Hg5ZnSTe5 (space group #156) was studied in PET-OMat-S+D3(BJ) (machine-learned potential), where its formation energy equals -0.13 eV/atom. Pt2In (space group #194) (ε_biax = -1% in the (0001) plane) was studied in HSE06, where its volume equals 16.6 Å³/atom. Sc2ZrTaN4 (space group #10) was studied in r2SCAN, where its shortest distance from N to its first shell of neighbours equals 2.210 Å and its longest distance from N to its first shell of neighbours equals 2.278 Å. Within r2SCAN+D3(BJ), C6H6N2OS2 (space group #4) is found to have a lattice constant a of 9.023 Å, a lattice constant c of 10.03 Å, a density of 1.623 g/cm³, a mean distance to the nearest neighbour of 1.213 Å, a β of the conventional cell of 116.2 ° and a shortest distance from H to its first shell of neighbours of 1.012 Å. Within rev-vdW-DF2, TaWV2S8 (space group #25) (magnetic ordering: ferromagnetic) is found to have a computed band gap of 0.00 eV. Within r2SCAN-L, SnPt2S3Se3 (space group Cm) (remark: doubtful: it includes the strain energy of another functional's geometry) is found to have a formation energy of -0.45 eV/atom. Zn3MnO4 (space group #47) was studied in r2SCAN, where its magnetic moment equals 0.00 μB/atom. Ag7Ge (space group #225) (+1% equibiaxial strain in (001), other strain components zero) was studied in vdW-DF2, where its density of states within about 0.2 eV of the Fermi level equals 0.284 states/eV per atom. C14H14N4O4 (space group P-1) (+3% biaxial strain in the (001) plane) was studied in rVV10, where its volume equals 9.4 Å³/atom. When unstrained C14H14N4O4 (P-1) is measured, the volume is 9.93 Å³/atom (298 K, diffraction). Within rev-vdW-DF2, bcc SF6 (under an applied pressure of 4 GPa) is found to have a computed smallest direct gap of 5.942 eV. Within PBEsol, La2FeAlSe6 (space group Fm-3m) is found to have a volume of 22.3 Å³/atom. GeSiO4 (space group #65) was studied in GW (G0W0@PBEsol), where its computed band gap equals 5.57 eV. Within vdW-DF3-opt1, K2NaLaF6 (space group #87) (+1.5% equibiaxial strain in (001), other strain components zero) is found to have a computed band gap of 5.98 eV. Within r2SCAN, Cu3AsS4 (space group Pm) is found to have a volume of 18.4 Å³/atom. Measurements on Cu3AsS4 (Pmn21) find a volume of 18.46 Å³/atom (diffraction). Within PBEsol, FrAgCu2S2 (space group #15) (P-1 ordering) is found to have a hole mass (harmonic mean over directions) of 0.640 m_e, a highest zone-centre vibration of the computed cell of 427.6 cm⁻¹ and an energy relative to the C2/m order with 67% unlike pairs of 1.681 meV/atom. SrCaNb2O6 (space group Pmn21) was studied in PBEsol, where its volume equals 12.5 Å³/atom. Within r2SCAN, Sc4AgNi2Cd (space group #166) (at the lattice parameters of Sc4AgNi2Zn) is found to have an elastic constant C33 of 170.9 GPa, an elastic constant C44 of 33.83 GPa, a Poisson's ratio (Hill average) of 0.362, a longitudinal speed of sound in a polycrystal of 5.173 km/s, a transverse speed of sound in a polycrystal of 2.402 km/s and an elastic Debye temperature of 310.9 K. Within PBEsol, PtAu2Fe4 (space group #65) is found to have a formation energy of 0.07 eV/atom. C13H10N4Se5 (space group C2) was studied in r2SCAN+D3(BJ) (remark: doubtful: the cells may differ in a second way, such as a distortion that only some of them made, so their differences needn't come from the stated change), where its mean distance from the Se site to its first shell of neighbours equals 1.898 Å. Mn3CdO4 (space group #166) was studied in r2SCAN, where its volume equals 11.4 Å³/atom. Ga7P6Sb (space group #8) was studied in PET-OMAD-S (machine-learned potential), where its volume equals 21.1 Å³/atom. Within PBEsol, Zn2PN3 (space group #64) is found to have a volume of 10.0 Å³/atom. Within PBEsol, Mg4PdZn2 (space group #166) is found to have a volume of 18.2 Å³/atom. Within LDA, KBrF6 (space group R-3m) is found to have an elastic constant C33 of 64.89 GPa, an elastic constant C44 of 10.17 GPa, a Poisson's ratio (Hill average) of 0.313, a longitudinal speed of sound in a polycrystal of 3.816 km/s, a transverse speed of sound in a polycrystal of 1.991 km/s and an elastic Debye temperature of 278.0 K.